Task: estimate the PBE result for Ba2O6RuSn (P4/mmm, tetragonal).
Answer: density of states within about 0.4 eV of the Fermi level 0.325 states/eV per atom, spin polarisation near the Fermi level -27.24 % and largest spin moment on one atom 1.414 μB

Task: estimate the LDA result for a (110) film of TiSnS4 (about 8 Å thick (on the ordered crystal's own axes)).
Answer: ionization energy 6.28 eV

Task: estimate the r²SCAN result for a neutral Mg-on-Si antisite in chalcopyrite MgSiN2 (I-42d) (32-atom cell).
Answer: net spin moment of the cell 2 μB and largest spin moment on one atom 0.262 μB

Q: What does PBEsol+D3 give for a 2D sheet of Ga2SeTe (R3m, rhombohedral) (1 layer)?
A: The calculated band gap is 1.40 eV.
When GaTe0.5Se0.5 (alloy, monoclinic, C2/m) is measured, the band gap is 1.8 eV (nanostructure, photoluminescence).

Q: What does PBE give for MoP (11-20) (P-6m2, hexagonal) (11.3 Å film)?
A: The work function is 4.59 eV.

Task: estimate the PBE result for a sheet of TaTe2 (remark: doubtful).
Answer: density of states within about 0.4 eV of the Fermi level 0.560 states/eV per atom

Q: What does r²SCAN give for a 2D sheet of NbSe2 (P63/mmc, hexagonal) (4 layers)?
A: The density of states within about 0.2 eV of the Fermi level is 0.837 states/eV per atom.

Q: What does PET-OMat-S (machine-learned potential) give for Al2AsIn2P2Sb (Pmm2, orthorhombic)?
A: The energy of formation is -0.29 eV/atom.

Task: estimate the HSE06@PBE result for 3C-CSi (110) (F-43m, cubic) (7.7 Å film, hydrogen-capped).
Answer: calculated band gap 3.03 eV
In the lab, bulk CSi (3C, zincblende, F-43m) shows a band gap of 2.4 eV (298 K).

Q: What does PBE give for C4GeSi3 (Cm, monoclinic)?
A: The energy of formation is 0.44 eV/atom.

Q: What does HSE06@PBE give for BiSb3S2Te4 (Cm)?
A: The calculated smallest direct gap is 0.687 eV.

Task: estimate the HSE06@PBE result for a sheet of CdPb3O4 (P4mm) (2 layers).
Answer: calculated band gap 2.51 eV

Q: What does PBE give for HgO4S (100) (Pmn21, orthorhombic) (6.6 Å film)?
A: The electron affinity is 5.63 eV.

Task: estimate the PBE result for a neutral Bi-on-Te antisite (site 2 of 3) in a sheet of BiS3Sb3Te3 (20-atom cell).
Answer: calculated widest gap near the Fermi level 0.807 eV and calculated gap between filled and empty levels 0.000 eV

Task: estimate the PBE result for a neutral Al-on-In antisite (6-fold site) in AlGaIn2O6 (Cm, monoclinic) (30-atom cell, from the pure elements).
Answer: defect formation energy -3.31 eV

Q: What does PBE give for a (111) film of MgCd3 (about 10 Å thick, with In for the outermost Cd)?
A: The mean distance to the nearest neighbour is 3.120 Å, the height between the outermost atoms is 8.037 Å and the distance from a replaced site to the nearest atom of the rest of the film is 3.159 Å.

Task: estimate the PBEsol result for a Mn dopant on a Fe site (site 1 of 2) in C14 Fe2W (4.17% Mn) (remark: doubtful).
Answer: density of states within about 0.4 eV of the Fermi level 1.174 states/eV per atom, spin polarisation near the Fermi level 4.60 %, net spin moment of the cell 13.34 μB and largest spin moment on one atom 1.156 μB

Task: estimate the PBEsol result for CrPtTe2 (P-3m1).
Answer: density of states within about 0.2 eV of the Fermi level 0.649 states/eV per atom, mean Fermi velocity 4.890 10⁵ m/s, spin polarisation near the Fermi level 5.22 % and largest spin moment on one atom 3.052 μB

Q: What does HSE06@PBE give for a (010) film of ZrO2 (about 10 Å thick, with Se for the outermost O)?
A: The electron affinity is 3.94 eV.

Q: What does PBEsol give for the (11-20) surface of CoFe (R-3m) (7.5 Å film)?
A: The net moment is 2.18 μB/atom.

Task: estimate the HSE06@PBE result for AlGaN2 (11-20) (P3m1, trigonal) (7.9 Å film).
Answer: calculated smallest direct gap 3.267 eV

Task: estimate the PBE result for Bi-I.
Answer: lattice constant a 4.590 Å, lattice constant c 12.10 Å, density 9.435 g/cm³, mean distance to the nearest neighbour 3.111 Å and shortest distance between two atoms 3.111 Å
Experiment gives Bi (R-3m) a = 4.55, c = 11.862 Å (rhombohedral) and a density of 9.8 g/cm³ (native bismuth).

Q: What does LDA give for a Br dopant on a Se site (site 2 of 6) in a sheet of HfSe8Zr3 (1 in 24) (remark: doubtful: it includes the strain energy of another functional's geometry)?
A: The substitution energy is -0.07 eV.

Task: estimate the PBEsol result for a Ge dopant on a Ga site (site 5 of 5) in C2GaV (P1, triclinic) (1 in 10).
Answer: lattice constant a 3.273 Å, lattice constant b 5.580 Å, lattice constant c 13.05 Å, mean distance from the doped site to its 4 nearest neighbours 1.976 Å and change in volume per atom -0.244 %

Task: estimate the PBE+D3(BJ) result for a Br dopant on a S site (next to 2 Si) in S4SiSn (P-4m2, tetragonal) (1 in 16).
Answer: lattice constant c 10.85 Å, mean distance from the doped site to its 2 nearest neighbours 2.430 Å and change in volume per atom 2.613 %

Q: What does PBE give for AgNi (R-3m, rhombohedral)?
A: The largest spin moment on one atom is 0.220 μB.

Q: What does PBEsol give for the (010) facet of příbramite (CuSbSe2) (Pnma, orthorhombic) (10.1 Å film)?
A: The calculated smallest direct gap is 0.777 eV.

Q: What does r²SCAN give for a Ba dopant on a K site in BrKO3 (R3m, rhombohedral) (14.3% Ba)?
A: The lattice constant a is 5.966 Å, the lattice constant c is 7.973 Å, the mean distance from the doped site to its 9 nearest neighbours is 2.899 Å and the change in volume per atom is -2.421 %.

Task: estimate the PBEsol result for a Zn dopant on an Al site in AlB2GaW2 (C2, monoclinic) (1 in 5).
Answer: density of states within about 0.4 eV of the Fermi level 0.202 states/eV per atom

Task: estimate the r2SCAN+rVV10 result for W4S3O5 (Cm).
Answer: hole mass (harmonic mean over directions) 0.621 m_e

Q: What does HSE06 give for HfO4Ti (100) (Pmn21, orthorhombic) (5.8 Å film)?
A: The ionization energy is 8.73 eV.

Q: What does LDA give for HfO4V (100) (Cmmm, orthorhombic) (6.5 Å film)?
A: The ionization energy is 6.16 eV.